First-principles data

LaRh₂Ge₂ (I4/mmm) / HSE06 / near-Fermi-level density of states (DOS, window half-width ≈ 0.2 eV): 0.327 states/eV per atom
Nb₂Fe₃Sn₂ (R3m) / PBEsol / hole eff. mass (directional harmonic avg.): 1.192 m₀
CoPt (P4/nmm) / SevenNet-0 (machine-learned potential) / mean atomic volume: 13.9 Å^3/atom; vs experiment: CoPt (P4/mmm): volume 13.34 Å³/atom (diffraction)
Mo2WSe6 (Cm), at 0.5 GPa / rVV10 / lowest optical phonon frequency at Γ (imaginary shown as negative): 106.9 cm^-1
TaCuGe (P6₃/mmc) / HSE06 / ΔHf: -0.03 eV/atom
LiNbPtHg (F-43m) / LDA / K0: 175 GPa
InAlSb₂ (C222) / r2SCAN / ρ_calc: 6.258 g/cc / avg. NN distance rNN: 2.878 Å / cell length a: 3.173 Å / lattice parameter b: 7.921 Å / length of lattice vector c: 8.135 Å / mean Al-site bond distance (CN = 6): 2.928 Å
Cd₆Se₄TeS (Cm) / PBEsol+D3(BJ) / computed VBM–CBM gap: 0.23 eV
HfSe₃ (P2₁/m) / r²SCAN+D3(BJ) (remark: without LO-TO splitting) / highest phonon wavenumber at q = 0 (without LO–TO splitting): 294 cm^-1; vs experiment: highest zone-centre phonon 295 cm⁻¹ (298 K, Ag mode, Raman)
Al₄InP₃Se₃ (Pmm2) / LDA / hole eff. mass (directional harmonic avg.): 0.866 m₀
LaSeO (I4/mmm) / PBEsol / K0: 74 GPa
AgBC₄N₄ (P4̄3m), -3% uniaxial strain along [001], other dimensions held / r2SCAN (remark: without LO-TO splitting) / highest phonon wavenumber at q = 0 (without LO–TO splitting): 2335 cm^-1